Calculated properties

With DFT (PBE), we obtain for C$_3$Si$_5$ in P3m1 a volume of 12 Å^3/atom.

With MACE-MPA-0 (machine-learned potential), we obtain for magnesium zinc oxide (Mg$_2$ZnO$_3$) in Pmmm (at p = 4.5 GPa) a volume of 10 Å^3/atom.

With PBE+D3(BJ), we obtain for copper tin zinc oxide (CuSn$_2$ZnO$_4$) in P4mm (at p = 0.5 GPa) a volume of 14 Å^3/atom.

Calculations on elemental tin (Sn) in Imma with WC yield a volume of 27 Å^3/atom. Experimentally, Sn (I41/amd) has a volume of 27.05 Å³/atom (diffraction).

Calculations on zinc(II) sulfate (ZnSO$_4$) in F$\bar{4}$3m (at p = 1.5 GPa) with SevenNet-l3i5 (machine-learned potential) yield a volume of 20 Å^3/atom. Experiment gives ZnSO4 (Pnma) at ambient pressure a volume of 11.55 Å³/atom (diffraction).

With MACE-MPA-0 (machine-learned potential), we obtain for lead tin titanium oxide (Pb$_2$SnTiO$_6$) in P4/mmm (at p = 9 GPa) a volume of 13 Å^3/atom.

With PET-MAD-S 1.6+D3(BJ) (machine-learned potential), we obtain for CuSbPCl in P3m1 (-2.25% biaxial strain in the (0001) plane) a volume of 20 Å^3/atom.

With DFT (PBEsol), we obtain for palladium ruthenium germanide (PdRu$_3$Ge$_4$) in Pm a volume of 15 Å^3/atom.